First-principles data

r²SCAN+rVV10 gives NiZrSnS₃ [#63] a calculated SOC-corrected band gap of 0.00 eV.

r2SCAN meta-GGA predicts that ZrVPt₆ [#123] has a calculated SOC-corrected band gap of 0.00 eV.

r2SCAN meta-GGA predicts that LaCu4Sb3 [P4/mmm] has a calculated SOC-corrected band gap of 0.00 eV.

r2SCAN meta-GGA gives HfMn2Si2 [I4/mmm] a calculated SOC-corrected band gap of 0.00 eV.

r2SCAN meta-GGA gives Mg₅Au₄Ge [#123] a calculated SOC-corrected band gap of 0.00 eV.

r2SCAN meta-GGA gives LaPt2AlSi [P4/nmm] a calculated SOC-corrected band gap of 0.00 eV.

r2SCAN meta-GGA predicts that La2Ir3ZnSn4 [P-4m2] has a calculated SOC-corrected band gap of 0.00 eV.

r²SCAN+rVV10 gives Ba₂Zn₂Bi₃ [#63] a calculated SOC-corrected band gap of 0.00 eV.

r2SCAN meta-GGA gives Co₅Ni₆Pt [#65] a calculated SOC-corrected band gap of 0.00 eV.

HSE06 hybrid DFT predicts that FrInO [#64] has a calculated SOC-corrected band gap of 0.00 eV.

r2SCAN meta-GGA predicts that BaCu₂Sn [#194] has a calculated SOC-corrected band gap of 0.00 eV.

HSE06 hybrid DFT gives CdGe₅Br₁₂ [#12] a calculated SOC-corrected band gap of 3.00 eV.

r2SCAN meta-GGA gives HfGa [#57] a calculated SOC-corrected band gap of 0.00 eV.

HSE06 hybrid DFT gives PtSbS [#198] a calculated SOC-corrected band gap of 0.00 eV. Experiment gives it a band gap of 0 eV (a metal, no gap).

HSE06 hybrid DFT predicts that Ni₂CoTe₂ [#72] has a calculated SOC-corrected band gap of 0.00 eV.

r2SCAN meta-GGA predicts that Zr₅TaRu₆ [#71] has a calculated SOC-corrected band gap of 0.00 eV.